Computed values

N substituting for S (site 2 of 4) in a sheet of TaMo3S4Se4 (1 in 12) was studied in HSE06, where its substitution energy E_sub equals 1.7 eV.

Within PBEsol, Fe6AlGaSi4 (space group P6/mmm) is found to have a net spin moment of 0.7 μB per atom.

W substituting for Zr in Zr3O (space group R-3c) (4.17% W) was studied in PBEsol, where its N(E) within ~0.4 eV of E_F equals 0.652 states/eV per atom.

Within r2SCAN, ordered Ta0.5Nb2.5B4 (space group C2, No. 5) is found to have a N(E) within ~0.4 eV of E_F of 0.281 states/eV per atom and a ΔE_mix vs. Immm Ta3B4 and Immm Nb3B4 of -3.872 meV atom⁻¹.

Within PBEsol, a (010)-oriented surface of Ba2In2Bi2P (space group C2/m, No. 12) (10.8 Å film) (remark: doubtful) is found to have a N(E) within ~0.2 eV of E_F of 0.277 states/eV per atom.

Within PBEsol, a (100)-oriented surface of BaMoFeP2 (space group I-4m2, No. 119) (3.9 Å film) is found to have a surface formation energy of 1.4 J m-2.

Within rVV10, a 2D sheet of ThNI (space group P4/nmm, No. 129) (2 layers) is found to have a conduction band minimum below the vacuum level of 3.4 eV.

Within TM, a 2D sheet of Sn3TeSe8 (space group R-3m, No. 166) (2 layers) is found to have an ionization energy of 5.6 eV.

Re_Mo in TaMoNiAl (space group F-43m, No. 216) (12.5% Re) was studied in r2SCAN (remark: doubtful: the average over energy may be far from the value at the Fermi level itself, and can even change the other way), where its N(E) within ~0.4 eV of E_F equals 0.483 states/eV per atom.

A thin film exposing the (110) face of CaLaS2 (about 12 Å thick ({100} on the underlying cubic axes), with Sr for the outermost Ca) was studied in PBEsol, where its N(E) within ~0.2 eV of E_F equals 0.348 states/eV per atom.

Within r²SCAN+rVV10, Cr substituting for Pt in HfZrPtSe6 (space group Cm) (25% Cr) (remark: doubtful: the moment doesn't fit the electron count, so bands are partly filled on this k-mesh) is found to have a total spin magnetic moment of the cell of 2.849 μ_B and a largest atomic spin magnetic moment of 2.924 μ_B.

PdAg2 (space group Pnma, No. 62) was studied in r²SCAN+SOC, where its calculated E_g equals 0.0 eV.

A (010)-oriented surface of Co2PtNi3 (space group Amm2, No. 38) (7.7 Å film) was studied in optPBE-vdW, where its WF equals 4.9 eV.

A (110)-oriented surface of AgIn2SbTe2 (space group Cmc21, No. 36) (13.7 Å film) was studied in PBEsol, where its calculated E_g equals 0.5 eV.

Within r²SCAN+SOC, a (010)-oriented surface of LaZn2GaGe (space group Imm2, No. 44) (6.4 Å film) is found to have a surface formation energy of 1.0 J m-2.

In experiments on undoped PbSe0.5Te0.5 (alloy, Fm-3m), the band gap is 0.3 eV (300 K, optical gap). A neutral Te vacancy in Pb2SeTe (space group Pmmn) (32-atom cell) was studied in r2SCAN, where its calculated largest gap near E_F equals 0.278 eV and its calculated E_LUMO − E_HOMO equals 0.278 eV.

Within r²SCAN+rVV10, a neutral Se-on-Te antisite (site 2 of 3) in Fe2Te3Se (space group Pm) (24-atom cell) is found to have a calculated largest gap near E_F of 0.411 eV and a calculated E_LUMO − E_HOMO of 0.411 eV.

The (010) surface of Cs2AgVS4 (space group Fddd) (13.9 Å film) was studied in HSE06, where its conduction band minimum below the vacuum level equals 2.9 eV.

Within rev-vdW-DF2, PdPtSi2S6 (space group Cm, No. 8) (remark: doubtful: the cell and its end members may not have kept one structure) is found to have a ΔE_mix vs. C2/m PdSiS3 and C2/m PtSiS3 of -0.735 meV atom⁻¹.

A 2D sheet of MnTeMoO6 was studied in PBEsol, where its ionization energy equals 5.8 eV.

Within PBEsol, Pt3Ni4 (space group R-3m, No. 166) is found to have a N(E) within ~0.4 eV of E_F of 1.495 states/eV per atom, a spin polarization near E_F of -46.27 % and a largest atomic spin magnetic moment of 0.705 μ_B.

Neutral V_Ga in In2GaAlN4 (space group P-42m, No. 111) (32-atom cell) was studied in r2SCAN, where its average outward displacement of the defect's nearest neighbors equals 0.338 Å and its max. displacement of host atoms equals 0.339 Å.

Neutral V_Hf in ordered Hf0.5Ti0.5Rh3 (space group P4/mmm, No. 123) (32-atom cell) was studied in HISS, where its N(E) within ~0.4 eV of E_F equals 0.601 states/eV per atom.

Neutral O_i in Hf4Zr3N7 (space group C2/m, No. 12) (42-atom cell, from the pure elements) was studied in SevenNet-0 (machine-learned potential), where its defect formation energy equals -1.2 eV.